DFT results

According to r2SCAN+rVV10, cubic BAs (F-43m) (temperature: 300) has a κL along the highest-κ direction at 300 K (r2SCAN, BTE) of 1424.94 W/(m·K), a direction-averaged phonon thermal conductivity of the isotopically pure crystal at 300 K from the Boltzmann transport equation with r2SCAN of 1670.79 W/(m·K), a four-phonon contribution to the total scattering rate of heat-carrying phonons at 300 K (BTE, r2SCAN) of 24.1 %, a phonon mean free path at which the normalized cumulative κL reaches 0.5 (BTE with r2SCAN, T = 300 K) of 1290.8 nm, a lattice thermal conductivity along the a axis at 300 K from the Boltzmann transport equation with r2SCAN of 1424.94 W/(m·K) and a b-axis lattice thermal conductivity at 300 K from the Boltzmann transport equation with r2SCAN of 1424.94 W/(m·K). As measured, it has a thermal conductivity of 1200 W/(m K) (300 K).

At the r²SCAN level, ZrRhAs (F-43m) (temperature: 300) shows a κL along the highest-κ direction at 300 K (r2SCAN, BTE) of 23.17 W/(m·K), a direction-averaged phonon thermal conductivity of the isotopically pure crystal at 300 K from the Boltzmann transport equation with r2SCAN of 23.67 W/(m·K), a four-phonon contribution to the total scattering rate of heat-carrying phonons at 300 K (BTE, r2SCAN) of 6.7 %, a phonon mean free path at which the normalized cumulative κL reaches 0.5 (BTE with r2SCAN, T = 300 K) of 44.9 nm, a lattice thermal conductivity along the a axis at 300 K from the Boltzmann transport equation with r2SCAN of 23.17 W/(m·K) and a b-axis lattice thermal conductivity at 300 K from the Boltzmann transport equation with r2SCAN of 23.17 W/(m·K).

At the r²SCAN level, GaAl(BO3)2 (R-3) (temperature: 300) shows a κL along the highest-κ direction at 300 K (r2SCAN, BTE) of 21.54 W/(m·K), a direction-averaged phonon thermal conductivity of the isotopically pure crystal at 300 K from the Boltzmann transport equation with r2SCAN of 21.26 W/(m·K), a four-phonon contribution to the total scattering rate of heat-carrying phonons at 300 K (BTE, r2SCAN) of 2.7 %, a phonon mean free path at which the normalized cumulative κL reaches 0.5 (BTE with r2SCAN, T = 300 K) of 52.0 nm, a lattice thermal conductivity along the a axis at 300 K from the Boltzmann transport equation with r2SCAN of 21.54 W/(m·K) and a b-axis lattice thermal conductivity at 300 K from the Boltzmann transport equation with r2SCAN of 21.54 W/(m·K).

According to r²SCAN, tetragonal PbTeO3 (temperature: 300) has a κL along the highest-κ direction at 300 K (r2SCAN, BTE) of 0.81 W/(m·K), a direction-averaged phonon thermal conductivity of the isotopically pure crystal at 300 K from the Boltzmann transport equation with r2SCAN of 0.77 W/(m·K), a four-phonon contribution to the total scattering rate of heat-carrying phonons at 300 K (BTE, r2SCAN) of 15.7 %, a phonon mean free path at which the normalized cumulative κL reaches 0.5 (BTE with r2SCAN, T = 300 K) of 8.0 nm, a lattice thermal conductivity along the a axis at 300 K from the Boltzmann transport equation with r2SCAN of 0.81 W/(m·K) and a b-axis lattice thermal conductivity at 300 K from the Boltzmann transport equation with r2SCAN of 0.81 W/(m·K).

At the r²SCAN level, ordered Ge0.5Si0.5O2 (Cmmm) (temperature: 300) shows a κL along the highest-κ direction at 300 K (r2SCAN, BTE) of 69.05 W/(m·K), a direction-averaged phonon thermal conductivity of the isotopically pure crystal at 300 K from the Boltzmann transport equation with r2SCAN of 56.12 W/(m·K), a four-phonon contribution to the total scattering rate of heat-carrying phonons at 300 K (BTE, r2SCAN) of 2.3 %, a phonon mean free path at which the normalized cumulative κL reaches 0.5 (BTE with r2SCAN, T = 300 K) of 66.0 nm, a lattice thermal conductivity along the a axis at 300 K from the Boltzmann transport equation with r2SCAN of 42.13 W/(m·K) and a b-axis lattice thermal conductivity at 300 K from the Boltzmann transport equation with r2SCAN of 49.68 W/(m·K).

According to r2SCAN+rVV10, stannite-type Cu2CdSiTe4 has a κL along the highest-κ direction at 300 K (r2SCAN, BTE) of 5.40 W/(m·K).

At the r²SCAN level, Ag2MgGeTe4 (I-42m) (temperature: 300) shows a κL along the highest-κ direction at 300 K (r2SCAN, BTE) of 1.23 W/(m·K), a direction-averaged phonon thermal conductivity of the isotopically pure crystal at 300 K from the Boltzmann transport equation with r2SCAN of 1.12 W/(m·K), a four-phonon contribution to the total scattering rate of heat-carrying phonons at 300 K (BTE, r2SCAN) of 26.4 %, a phonon mean free path at which the normalized cumulative κL reaches 0.5 (BTE with r2SCAN, T = 300 K) of 26.7 nm, a lattice thermal conductivity along the a axis at 300 K from the Boltzmann transport equation with r2SCAN of 1.23 W/(m·K) and a b-axis lattice thermal conductivity at 300 K from the Boltzmann transport equation with r2SCAN of 1.23 W/(m·K).

According to r2SCAN+rVV10, ordered Hg0.125Cd0.875Te (F-43m) has a κL along the highest-κ direction at 300 K (r2SCAN, BTE) of 1.79 W/(m·K).

At the r2SCAN+rVV10 level, ordered BeSe0.25S0.75 (P-43m) (temperature: 300) shows a κL along the highest-κ direction at 300 K (r2SCAN, BTE) of 73.95 W/(m·K), a direction-averaged phonon thermal conductivity of the isotopically pure crystal at 300 K from the Boltzmann transport equation with r2SCAN of 89.01 W/(m·K), a four-phonon contribution to the total scattering rate of heat-carrying phonons at 300 K (BTE, r2SCAN) of 3.9 %, a phonon mean free path at which the normalized cumulative κL reaches 0.5 (BTE with r2SCAN, T = 300 K) of 248.5 nm, a lattice thermal conductivity along the a axis at 300 K from the Boltzmann transport equation with r2SCAN of 73.95 W/(m·K) and a b-axis lattice thermal conductivity at 300 K from the Boltzmann transport equation with r2SCAN of 73.95 W/(m·K).

According to r2SCAN+rVV10, TlBiS4 (Ibca) (temperature: 300) has a κL along the highest-κ direction at 300 K (r2SCAN, BTE) of 0.98 W/(m·K), a direction-averaged phonon thermal conductivity of the isotopically pure crystal at 300 K from the Boltzmann transport equation with r2SCAN of 0.80 W/(m·K), a four-phonon contribution to the total scattering rate of heat-carrying phonons at 300 K (BTE, r2SCAN) of 14.0 %, a phonon mean free path at which the normalized cumulative κL reaches 0.5 (BTE with r2SCAN, T = 300 K) of 5.5 nm, a lattice thermal conductivity along the a axis at 300 K from the Boltzmann transport equation with r2SCAN of 0.88 W/(m·K) and a b-axis lattice thermal conductivity at 300 K from the Boltzmann transport equation with r2SCAN of 0.98 W/(m·K).

At the r²SCAN level, GeTe2 (Fdd2) shows a κL along the highest-κ direction at 300 K (r2SCAN, BTE) of 0.27 W/(m·K).

At the r2SCAN+rVV10 level, RbHg3Cd3GeAs3S12 (R3) (temperature: 300) shows a κL along the highest-κ direction at 300 K (r2SCAN, BTE) of 0.42 W/(m·K), a direction-averaged phonon thermal conductivity of the isotopically pure crystal at 300 K from the Boltzmann transport equation with r2SCAN of 0.37 W/(m·K), a four-phonon contribution to the total scattering rate of heat-carrying phonons at 300 K (BTE, r2SCAN) of 25.5 %, a phonon mean free path at which the normalized cumulative κL reaches 0.5 (BTE with r2SCAN, T = 300 K) of 6.8 nm, a lattice thermal conductivity along the a axis at 300 K from the Boltzmann transport equation with r2SCAN of 0.34 W/(m·K) and a b-axis lattice thermal conductivity at 300 K from the Boltzmann transport equation with r2SCAN of 0.34 W/(m·K).

At the r²SCAN level, AgGaTe2 (I-42d) (temperature: 300) shows a κL along the highest-κ direction at 300 K (r2SCAN, BTE) of 1.72 W/(m·K), a direction-averaged phonon thermal conductivity of the isotopically pure crystal at 300 K from the Boltzmann transport equation with r2SCAN of 1.73 W/(m·K), a four-phonon contribution to the total scattering rate of heat-carrying phonons at 300 K (BTE, r2SCAN) of 23.8 %, a phonon mean free path at which the normalized cumulative κL reaches 0.5 (BTE with r2SCAN, T = 300 K) of 69.8 nm, a lattice thermal conductivity along the a axis at 300 K from the Boltzmann transport equation with r2SCAN of 1.72 W/(m·K) and a b-axis lattice thermal conductivity at 300 K from the Boltzmann transport equation with r2SCAN of 1.72 W/(m·K). As measured, AgGaTe2 (I-42d) has a thermal conductivity of 1 W/(m K) (chalcopyrite, 300 K).

According to r2SCAN+rVV10, chalcopyrite BeGeAs2 (temperature: 300, grain: 20) has a κL along the highest-κ direction at 300 K (r2SCAN, BTE) of 47.55 W/(m·K), a direction-averaged phonon thermal conductivity of the isotopically pure crystal at 300 K from the Boltzmann transport equation with r2SCAN of 49.63 W/(m·K), a four-phonon contribution to the total scattering rate of heat-carrying phonons at 300 K (BTE, r2SCAN) of 6.2 %, a phonon mean free path at which the normalized cumulative κL reaches 0.5 (BTE with r2SCAN, T = 300 K) of 378.6 nm, a lattice thermal conductivity along the a axis at 300 K from the Boltzmann transport equation with r2SCAN of 47.55 W/(m·K) and a b-axis lattice thermal conductivity at 300 K from the Boltzmann transport equation with r2SCAN of 47.55 W/(m·K).

According to r²SCAN, GdSiBO5 (P2_1/c) (temperature: 300) (remark: without scattering by spins) has a κL along the highest-κ direction at 300 K (r2SCAN, BTE) of 9.26 W/(m·K), a direction-averaged phonon thermal conductivity of the isotopically pure crystal at 300 K from the Boltzmann transport equation with r2SCAN of 8.42 W/(m·K), a lattice thermal conductivity along the a axis at 300 K from the Boltzmann transport equation with r2SCAN of 7.61 W/(m·K), a b-axis lattice thermal conductivity at 300 K from the Boltzmann transport equation with r2SCAN of 8.25 W/(m·K) and a lattice contribution to the c-axis thermal conductivity at 300 K from Boltzmann transport theory at the r2SCAN level of 9.18 W/(m·K).

At the r²SCAN level, RbBaYWO6 (P4/nmm) shows a κL along the highest-κ direction at 300 K (r2SCAN, BTE) of 5.80 W/(m·K).